At the DFT (r2SCAN) level, LaCo3Ga2 (No. 191) shows a volume of 16 Å³/atom.
At the DFT (r2SCAN) level, Ca2Rh2InSn3 (No. 8) shows a volume of 22 Å³/atom.
At the DFT (r2SCAN) level, TiV2Ga3 (No. 65) shows a volume of 15 Å³/atom.
In the lab, LiFeMo2O8 (P-1) shows a volume of 13.14 Å³/atom (173 K, diffraction). At the r2SCAN+U level, LiFeMo2O8 (No. 2) shows a volume of 13 Å³/atom.
According to DFT (r2SCAN), K2Mg2O3 (No. 14) has a volume of 15 Å³/atom.
According to r2SCAN+rVV10, C19H13BF2N2O2 (No. 9) has a volume of 10 Å³/atom.
At the DFT (r2SCAN) level, NiPd3Au2 (Cmmm) shows a volume of 15 Å³/atom.
According to r2SCAN+rVV10, Y5Cu2Te2 (Cmce) has a volume of 26 Å³/atom.